Calculated properties

Compound	Symmetry	Functional	Average volume per atom [A^3/atom]	measured
TiAu6	P4/n	r2SCAN meta-GGA	17.1	-
NiSb2Te5	P-3m1, trigonal	r2SCAN+rVV10	28.6	-
ZrFe4Si2	Pnnm, orthorhombic	r2SCAN meta-GGA	13.4	-
PbNdMgOsO6	P2_1, monoclinic	r2SCAN meta-GGA	12.4	-
bismuth vanadate	Ama2, orthorhombic	r2SCAN meta-GGA	17.8	BiVO4 (Pbcn): volume = 13.44 Å³/atom (diffraction)
NiAlGe2	Pnma, orthorhombic	r2SCAN meta-GGA	15.7	-
4H-BaMnO2	-	r2SCAN+U	17.2	-
TiGeF8	R-3	r2SCAN meta-GGA	12.7	-